Calculated properties

γ-Si3N4 in Fd-3m by GGA-PBEsol -> mean atomic volume 8.3 Å3/atom [experimental value: Si3N4 (P63/m): volume 10.39 Å³/atom (200 K, diffraction)]
VSnS4 in P2/m, #10, uniaxial strain ε = -1.6% along [001] by PBE+D3(BJ) -> mean atomic volume 19.4 Å3/atom